r²SCAN run on TaNbMo (space group I4mm, tetragonal) finished: resistivity from phonons at 300 K (in the basal plane) = 9.748 μΩ cm, resistivity from phonons at 300 K (along c) = 16.69 μΩ cm, electron-phonon coupling constant λ = 0.528, electrons' mean free path at 300 K = 7.046 nm
GW (G0W0 from PBE) run on CdHgS2 (space group P3m1) finished: calculated smallest direct gap = 0.721 eV
PBEsol on HSE06 bands + spin-orbit coupling run on magnesium germanium nitride (MgGeN2) (space group R3m, rhombohedral), -1.2% (0001) biaxial strain finished: electron mobility at 300 K (mean over directions) = 844.8 cm²/(V s), electron mobility at 300 K (in the strained plane, on average) = 930.8 cm²/(V s), electron mobility at 300 K (normal to the strained plane) = 673.0 cm²/(V s)
PET-OMAD-S (machine-learned potential) run on ThCr2Si2-type LaCo2Si2 finished: volume = 15.5 Å³ per atom [experiment: volume 16.27 Å³/atom (diffraction)]
GW (G0W0 from PBE) run on zinc-blende CdS (space group F-43m), +3.6% uniaxial strain along [111] finished: calculated band gap = 1.79 eV [experiment: unstrained CdS (sphalerite, F-43m): band gap 2.4 eV]
GGA-PBEsol run on TiCuAl2 (space group P4/mmm) finished: bulk modulus = 127 GPa
GGA-PBEsol run on BaBi3 (space group Pm-3m) (remark: doubtful) finished: density of states within about 0.2 eV of the Fermi level = 0.558 states/eV per atom, mean Fermi velocity = 8.225 10⁵ m/s
GGA-PBEsol run on CaBe2Sb2 (space group P-3m1) (remark: doubtful: the cell is unstable against strain in DFT) finished: elastic constant C11 = 121.0 GPa, elastic constant C12 = 31.33 GPa, elastic constant C13 = 30.43 GPa, elastic constant C33 = 98.00 GPa, elastic constant C44 = -25.47 GPa